Computed values

| Crystal | Symmetry | observed | Functional | Remark | Result |
|---|---|---|---|---|---|
| monoclinic CaTe5Ti2 | P2_1/m, #11 | - | r2SCAN | the magnetic order is undecided | total magnetic moment per atom 0.01 Bohr magnetons per atom |
| Li7P3S11 | P-1 | volume 19.75 Å³/atom (diffraction) | r2SCANh | - | average volume per atom 20.2 Å³ per atom |